Simulation summary

| Compound | Space group | Case | Functional | Remark | Result | lab value |
|---|---|---|---|---|---|---|
| ZrHf3O8 | Cmmm | on the lattice of ZrTi3O8 | DFT-PBEsol | - | calculated band gap 4.1 eV | - |
| In2SeS | P-6m2, #187 | - | PBE+D3(BJ) | without LO-TO splitting | maximum zone-center phonon frequency (no LO-TO splitting) 272 cm^-1 | - |
| Li6O2ClBr | P4/mmm, #123 | +2.4% uniaxial strain parallel to [001] | DFT-PBE | without LO-TO splitting | maximum zone-center phonon frequency (no LO-TO splitting) 534 cm^-1 | - |
| L12 LuAl3 | - | +1% isotropic strain within the (001) plane | DFT-r2SCAN | doubtful | mean carrier speed at the Fermi energy 7.642 10⁵ m/s | - |
| CsNaH2O2 | Pm, #6 | - | DFT-PBEsol | - | E_f -1.3 eV atom⁻¹ | - |
| zinc indium selenide | Aem2, #39 | - | MACE-MPA-0 (machine-learned potential) | - | volume per atom 29 Å^3/atom | ZnIn2Se4 (I-4): volume 26.60 Å³/atom (diffraction) |
| Zr4AlN3 | P6_3/mmc, #194 | keeping the Ti4AlN3 lattice | DFT-HSE06 | - | calculated band gap 0.0 eV | - |
| Ti2SSe3 | P3m1, #156 | - | GFN1-xTB (tight binding) | doubtful: it relaxed to a cell whose proportions differ from the given one's by over 8% | lowest optical phonon frequency at Γ (imaginary shown as negative) -35.38 cm^-1 | - |
| In4PAsSb2 | R3m, #160 | -1% isotropic strain within the (0001) plane | PBE+D3(BJ) | - | calculated band gap 0.0 eV | - |
| CoNi3Si8 | Pm-3m, #221 | -1.5% isotropic strain within the (111) plane | DFT-PBE | - | E(ε) − E(0) 6.363 meV/atom; ⟨σ_∥⟩ (tension positive) -5.140 GPa | - |
| Cu2V3NbO8 | R-3m, #166 | - | PBE+U | - | largest atomic spin magnetic moment 1.880 Bohr magnetons | - |
| PtCoCuAl | P4mm, #99 | - | DFT-PBE | - | E_f -0.2 eV atom⁻¹ | - |